DFT results

Li2CrO4 (dilithium chromate) in Cmcm, no. 63 by PBEsol → polycrystalline transverse sound velocity 3.041 km/s, elastic Debye temperature θ_D 459.1 K
YSc2In3N6 in Imm2, no. 44 by PET-OMAD-S (machine-learned potential) → polycrystalline transverse sound velocity 3.986 km/s, elastic Debye temperature θ_D 568.7 K
Zn3SeTe2 in Imm2, no. 44 by PBEsol → polycrystalline transverse sound velocity 2.113 km/s, elastic Debye temperature θ_D 237.2 K
PbCd2S3 in Cc, Cc order by PBE → polycrystalline transverse sound velocity 1.198 km/s, elastic Debye temperature θ_D 131.2 K
AlN in P63/mmc by PBEsol → polycrystalline transverse sound velocity 6.862 km/s, elastic Debye temperature θ_D 1107 K; vs lab value: AlN (P63mc): transverse speed of sound 6.28 km/s (ceramic), Debye temperature 1150 K (298 K)
WC-type niobium(III) nitride in P-6m2, no. 187 by rev-vdW-DF2 → polycrystalline transverse sound velocity 5.157 km/s, elastic Debye temperature θ_D 764.5 K; vs lab value: NbN (hexagonal epsilon-NbN, P63/mmc): transverse speed of sound 4.91 km/s (ceramic, 300 K, ultrasonic interferometry); NbN (phase not stated): Debye temperature 309 K
CaNi5 in P6/mmm, no. 191 by PBE → polycrystalline transverse sound velocity 3.133 km/s, elastic Debye temperature θ_D 432.7 K
ordered In0.5Al0.5N in P3m1, no. 156 by r2SCAN → polycrystalline transverse sound velocity 3.876 km/s, elastic Debye temperature θ_D 548.5 K
Al3As2Sb in P3m1 by PBE → polycrystalline transverse sound velocity 3.040 km/s, elastic Debye temperature θ_D 340.8 K
InAlPSb in Pmm2, no. 25 by PBE → polycrystalline transverse sound velocity 2.591 km/s, elastic Debye temperature θ_D 283.4 K
SnGe2SiO8 in Pmmm, no. 47 by MACE-MPA-0 (machine-learned potential) → polycrystalline transverse sound velocity 4.574 km/s, elastic Debye temperature θ_D 702.5 K
ordered Sn0.5Ge0.5 in P63mc, no. 186 by PET-MAD-S 1.6 (machine-learned potential) → polycrystalline transverse sound velocity 2.241 km/s, elastic Debye temperature θ_D 241.6 K
open-framework Si (Si24) in Cmcm by PBE → polycrystalline transverse sound velocity 4.738 km/s, elastic Debye temperature θ_D 558.7 K; vs lab value: Si (Fd-3m): transverse speed of sound 5420 m/s (average value), Debye temperature 658 K (value at 0 K)
ordered Sc0.8In0.2N in C2/m, no. 12 by PBE → polycrystalline transverse sound velocity 5.038 km/s, elastic Debye temperature θ_D 729.1 K
ordered AlAs0.5Sb0.5 in P-4m2, no. 115 by r2SCAN+D3(BJ) → polycrystalline transverse sound velocity 3.071 km/s, elastic Debye temperature θ_D 344.3 K
CdSn2Se2Te in C2/c, no. 15, C2 order with 56% unlike pairs by PET-OMat-S (machine-learned potential) → polycrystalline transverse sound velocity 1.748 km/s, elastic Debye temperature θ_D 189.3 K